Simulation summary

[DFT (PBE)] BaEr2NiO5 (space group Immm, #71) (remark: 4f moments left out): total magnetic moment per atom = 0.00 μB per atom
[r2SCAN+rVV10] Li3Sb (space group Fm-3m, #225): atomic volume = 17.4 Å^3/atom; vs experiment: volume 17.64 Å³/atom (diffraction)
[r2SCAN+rVV10] hexagonal GdCl3: ΔH_f = -2.69 eV atom⁻¹; vs experiment: formation enthalpy -245.5 kcal/mol (298 K)
[r2SCAN meta-GGA] LaTa2B2C (space group I4/mmm, #139): calculated bandgap = 0.00 eV
[r2SCAN+rVV10] Si4BiAs5 (space group P-3m1, #164): calculated bandgap = 0.38 eV
[HSE06 hybrid DFT] LiC2N3 (space group Cmc2_1, #36): calculated min. direct gap = 6.34 eV
[r2SCAN+U] CeLuPaO6 (space group Cmcm, #63): Young's modulus of elasticity = 229 GPa
[HSE06 hybrid DFT] K2BeP2 (space group Pnma, #62): calculated min. direct gap = 2.05 eV
[DFT (PBE)] ScMnCo2 (space group Fm-3m, #225): site magnetic moment (max.) = 2.94 Bohr magnetons, magnetization = 0.95 T, abs(P(E_F)) = 55 %, ferromagnetic stabilization energy relative to the lowest competing magnetic order = 84 meV per magnetic atom
[DD-RSH-CAM with spin-orbit coupling] CsSr2Br5 (space group I4/mcm, #140): calculated DD-RSH-CAM minimum direct gap minus fundamental gap = 0.00 eV
[HSEsol] RbAuBrCl2 (space group I4/mmm, #139): calculated min. direct gap = 1.47 eV, calculated energy gap including spin-orbit interaction = 1.41 eV, density = 4.73 g/cc, ΔE vs. competing phases = 22 meV/atom
[r2SCAN meta-GGA] NaTaO3 (space group Im-3, #204): ΔH_f = -2.90 eV atom⁻¹; vs experiment: NaTaO3 (orthorhombic perovskite, Pnma): formation enthalpy -1378 kJ/mol (powder, 298 K, oxide melt solution calorimetry with thermochemical cycle)
[r2SCAN meta-GGA] InOsO4 (space group I4_1md, #109): largest altermagnetic splitting between spin-up and spin-down bands = 0.53 eV, average AM spin splitting = 0.114 eV, energy of the lowest non-altermagnetic order relative to the lowest altermagnetic order = 117.3 meV per magnetic atom
[r2SCAN+D4] Ge2As2Te5 (space group P-3m1): calculated ΔE (lowest direct gap − fundamental gap, free-standing 1L) = 0.08 eV, ionisation energy of a free-standing layer = 4.69 eV, vacuum level offset ΔE_vac between the two sides of an isolated layer = 0.00 eV, calculated E_g(monolayer) − E_g(bulk) = 0.15 eV, net magnetic moment per unit area of a freestanding monolayer = 0 μB per nm²
[r2SCAN+rVV10] K2MnI4 (space group P2_1/m, #11): atomic volume = 40.8 Å^3/atom
[r2SCAN meta-GGA] TiVC2 (space group Fd-3m, #227): ΔH_f = -0.77 eV atom⁻¹
[r2SCAN meta-GGA] NpFe2Ge2 (space group C2/m, #12): total magnetic moment per atom = 0.00 μB per atom
[r2SCAN meta-GGA] ordered Hf0.5Zr0.5O (space group P-6, #174): ΔH_f = -2.84 eV atom⁻¹
[HSE06 hybrid DFT] fergusonite LuNbO4 (space group C2/c): calculated min. direct gap = 5.32 eV
[r2SCAN+D4] Bi2O2S (space group Amm2, #38): total magnetic moment per atom = 0.00 μB per atom
[r2SCAN meta-GGA] InGaIr2S6 (space group Fdd2, #43): total magnetic moment per atom = 0.00 μB per atom
[r2SCAN+U] Ni3O4 (space group Pbam): site magnetic moment (max.) = 1.62 Bohr magnetons, magnetization = 0.00 T, ferromagnetic stabilization energy relative to the lowest competing magnetic order = -24 meV per magnetic atom
[r2SCAN meta-GGA] MgPdCuAu (space group I-4m2, #119): ΔH_f = -0.41 eV atom⁻¹
[r2SCAN+U] LiMnP2O7 (space group C2): ΔH_f = -2.44 eV atom⁻¹
[r2SCANh] CuGaO(PO4) (space group C2/c, #15): atomic volume = 10.4 Å^3/atom
[r2SCAN meta-GGA] BaPd2Zn3 (space group Cmcm): total magnetic moment per atom = 0.00 μB per atom
[r2SCAN meta-GGA] HfTiO4 (space group C2/m): atomic volume = 12.7 Å^3/atom
[DFT (PBE)] perovskite EuPdH3: total magnetic moment per atom = 1.39 μB per atom
[r2SCAN meta-GGA] CsTlOF2 (space group P4/mmm, #123): density = 7.14 g/cc, cohesive energy (E_coh) = 3.42 eV atom⁻¹
[r2SCAN meta-GGA] Sr3BiMnF5 (space group P4/nmm): atomic volume = 18.9 Å^3/atom
[PBEsol+DMFT at 600 K, paramagnetic] Ba2VO4 (space group I4/mmm, #139), double counting: following, kelvin: 600: DMFT gap in the paramagnetic phase = 0.3 eV, max. long-lived local moment m_z (DMFT, PM phase) = 1.0 Bohr magnetons, highest DMFT-calculated instantaneous local moment along the quantization axis = 1.56 Bohr magnetons
[HSE06 hybrid DFT] Au4OF2 (space group I-42d, #122): calculated bandgap = 0.00 eV